{"compound": "rock-salt PbTe", "space_group": "Fm-3m", "system": "(001) surface, 12.9 Å film", "method": "r2SCAN", "calculated smallest valence-to-conduction band gap at the same k-point [eV]": 1.332, "measured": "bulk PbTe (rocksalt, Fm-3m): smallest direct gap 0.32 eV (300 K, direct)"}
{"compound": "monoclinic HfTiO4", "space_group": "P2/c", "system": "(001)-oriented surface, 10.1 Å film", "method": "HSE06", "calculated smallest valence-to-conduction band gap at the same k-point [eV]": 3.708}
{"compound": "wurtzite BP", "space_group": "P63mc", "system": "(10-10) surface, 5.5 Å film", "method": "HSE06@PBE", "calculated smallest valence-to-conduction band gap at the same k-point [eV]": 2.531, "measured": "BP (F-43m): smallest direct gap 4.25 eV (film, photo- and electroreflectance)"}
{"compound": "monoclinic Sn2S3Se", "space_group": "Cm", "system": "sheet, 2 layers", "method": "PBE+D3(BJ)", "calculated smallest valence-to-conduction band gap at the same k-point [eV]": 1.062}
{"compound": "KO3Br", "space_group": "R3m", "system": "(11-20) surface, 17.8 Å film", "method": "HSE06", "calculated smallest valence-to-conduction band gap at the same k-point [eV]": 5.396}
{"compound": "orthorhombic HfO2", "space_group": "Pca2_1", "system": "(100)-oriented surface, 7.8 Å film", "method": "HSEsol", "remark": "doubtful: the cells may differ in a second way, such as a distortion that only some of them made, so their differences needn't come from the stated change", "calculated smallest valence-to-conduction band gap at the same k-point [eV]": 5.560, "measured": "bulk HfO2 (phase not stated): smallest direct gap 5.9 eV"}
{"compound": "orthorhombic GaAl4P5", "space_group": "Imm2", "method": "HSE06@PBE", "calculated smallest valence-to-conduction band gap at the same k-point [eV]": 2.338}
{"compound": "BN", "space_group": "Fmm2", "system": "sheet, 2 layers", "method": "HSE06@PBE", "calculated smallest valence-to-conduction band gap at the same k-point [eV]": 5.733, "measured": "BN (hexagonal (h-BN), P63/mmc): smallest direct gap 6.4 eV (film, 300 K, photocurrent spectroscopy)"}
{"compound": "YSc2AlN4", "space_group": "Cm", "system": "(010) surface, 6.3 Å film", "method": "HSE06", "calculated smallest valence-to-conduction band gap at the same k-point [eV]": 2.495}
{"compound": "trigonal InGaP2", "space_group": "P3m1", "system": "(11-20)-oriented surface, 6.1 Å film", "method": "PBE", "calculated smallest valence-to-conduction band gap at the same k-point [eV]": 1.406, "measured": "bulk Ga0.5In0.5P (alloy, F-43m): band gap 1.9 eV (298 K, direct, random alloy (disordered Ga/In))"}
{"compound": "ZrO2", "space_group": "P42/nmc", "method": "PBE", "calculated smallest valence-to-conduction band gap at the same k-point [eV]": 4.140, "measured": "ZrO2 (tetragonal, P42/nmc): smallest direct gap 5.87 eV (film, nanostructure, 5 nm layers in Al2O3 nanolaminate, Al2O3 absorption subtracted, optical transmission and reflection)"}
{"compound": "wurtzite AgBr", "system": "(11-20)-oriented surface, 17.4 Å film", "method": "PBE0+D3(BJ)", "calculated smallest valence-to-conduction band gap at the same k-point [eV]": 3.344, "measured": "bulk AgBr (phase not stated): smallest direct gap 4.44 eV (4.2 K, exciton peak plus binding energy, optical absorption)"}
{"compound": "Mg3ZnO4", "space_group": "R-3m", "system": "(11-20) surface, 7.6 Å film", "method": "HSE06+D3(BJ)-ATM", "calculated smallest valence-to-conduction band gap at the same k-point [eV]": 2.736}
{"compound": "CsCl-type RbI", "system": "(110)-oriented surface, 9.2 Å film", "method": "HSE06", "calculated smallest valence-to-conduction band gap at the same k-point [eV]": 4.098, "measured": "bulk RbI (Fm-3m): band gap 6.2 eV (at an uncertain temperature)"}
{"compound": "tetragonal Sc3Al2N5", "space_group": "I4/mmm", "system": "(110)-oriented surface, 4.3 Å film", "method": "optB88-vdW", "calculated smallest valence-to-conduction band gap at the same k-point [eV]": 1.311}
{"compound": "orthorhombic GeSe", "system": "sheet, 2 layers", "method": "LDA", "calculated smallest valence-to-conduction band gap at the same k-point [eV]": 0.690, "measured": "GeSe (Pnma): smallest direct gap 1.52 eV (nanostructure, 4 layers, diffuse reflectance)"}
{"compound": "orthorhombic Mg2ZnO3", "space_group": "Immm", "system": "(010)-oriented surface, 6.4 Å film", "method": "PBE0@PBE", "calculated smallest valence-to-conduction band gap at the same k-point [eV]": 4.738}
{"compound": "zincblende BeS", "system": "(110)-oriented surface, 10.3 Å film", "method": "WC", "calculated smallest valence-to-conduction band gap at the same k-point [eV]": 4.721}
{"compound": "rhombohedral InGaSe2", "space_group": "R3m", "method": "PBE", "calculated smallest valence-to-conduction band gap at the same k-point [eV]": 0.343}
{"compound": "tungstenite (WS2)", "space_group": "P6_3/mmc", "system": "sheet, 1 layer", "method": "HSE06@PBE", "calculated smallest valence-to-conduction band gap at the same k-point [eV]": 2.421, "measured": "bulk WS2 (P63/mmc): smallest direct gap 2.0 eV (300 K, A exciton transition energy, exciton binding not added)"}
{"compound": "zincblende GaN", "system": "(110)-oriented surface, 6.4 Å film", "method": "vdW-DF", "calculated smallest valence-to-conduction band gap at the same k-point [eV]": 1.764, "measured": "bulk GaN (cubic, F-43m): band gap 3.3 eV"}
{"compound": "monoclinic HfZrO4", "space_group": "Pc", "system": "(010)-oriented surface, 5.2 Å film", "method": "HSE06", "remark": "doubtful: the cells may differ in a second way, such as a distortion that only some of them made, so their differences needn't come from the stated change", "calculated smallest valence-to-conduction band gap at the same k-point [eV]": 5.488}
{"compound": "In2TeSe", "space_group": "C2/m", "system": "sheet, 1 layer", "method": "HSE06@PBE", "calculated smallest valence-to-conduction band gap at the same k-point [eV]": 1.989}
{"compound": "hexagonal BiTeI", "space_group": "P6_3mc", "system": "sheet, 1 layer", "method": "PBEsol+D3", "calculated smallest valence-to-conduction band gap at the same k-point [eV]": 1.934, "measured": "bulk BiTeI (P-3m1): band gap 0.38 eV"}